DFT results

Ge6SiC (R3m, #160), under uniaxial strain of +0.5% in the [0001] direction by PBEsol => density of states within about 0.2 eV of the Fermi level 0.088 states/eV per atom, energy relative to the unstrained cell 0.269 meV/atom, uniaxial stress, positive in tension 0.871 GPa
MgBeGe2P4 (I-4, #82), lattice fixed to that of MgBeSn2P4 by PBEsol (remark: doubtful) => mean electronic relative permittivity 11.60, long-wavelength refractive index (mean over directions) 3.406
tetragonal rutile VO2, at 5 GPa by LDA => density of states within about 0.2 eV of the Fermi level 0.761 states/eV per atom, largest spin moment on one atom 0.000 μB
delafossite AgInO2 (R-3m, #166), under uniaxial strain of -1% in the [11-20] direction by LDA => calculated smallest direct gap 1.019 eV; vs observed: unstrained AgInO2 (3-layer polytype, R-3m): smallest direct gap = 3.0 eV (powder, diffuse reflectance)